DFT results

## tetragonal GaCuEr₂ in P4/mmm, #123
r2SCAN results
E_form: -0.48 eV atom⁻¹

## triclinic RuCo₈Ge₈Te₇ in P1, #1
r2SCAN results
E_form: 0.01 eV atom⁻¹

## monoclinic AlPd₂La₂ in C2/c, #15, (021)-oriented surface
r2SCAN results
work function: 3.19 eV

## tetragonal ZnZr₄Si in P4/mcc, #124
r2SCAN results
average volume per atom: 19.8 Å³/atom

## hexagonal Mn₆ZrGe₆ in P6/mmm, #191
r2SCAN results
largest atom-resolved magnetic moment: 2.44 μB
magnetic polarization J: 0.00 T
unsigned degree of spin polarisation at EF: 0.00 %
E(lowest non-FM order) − E(FM): -11 meV per magnetic atom
observed: ordered moment 2.15 μB (for Mn, 2 K, neutron powder diffraction)

## zinc blende InP in F-43m, #216, fluorine interstitial
r2SCAN, against HSE06's band edges results
donor CTL below the CB minimum: 1.18 eV
EA − EV: 0.17 eV
deepest defect level measured from the nearest band edge: 0.17 eV

## trigonal MgSb₄Te₇ in P-3m1, #164, (10-13)-oriented surface
r2SCAN results
surface energy σ: 0.28 J m-2

## orthorhombic Ga₄CaBaO₈ in Imm2, #44
r2SCAN+rVV10 results
computed VBM–CBM gap: 3.81 eV

## tetragonal Ta₈Ti in I4/mmm, #139, (100)-oriented surface
r2SCAN results
surface energy σ: 2.43 J m-2

## MgNi4O8 in R-3m
r2SCAN+U results
gravimetric capacity when filled with Li: 68 mAh/g

## 4H-ZnS
r2SCAN+rVV10 results
flatness of the crystal's equilibrium form: 1
weighted surface energy γ̄ (Wulff shape): 0.77 J m-2
energy of formation for a particle 5 nanometres in size: -0.850 eV atom⁻¹

## cubic PdTcHf₂ in Fm-3m, #225, (331)-oriented surface
r2SCAN+rVV10 results
work function: 4.10 eV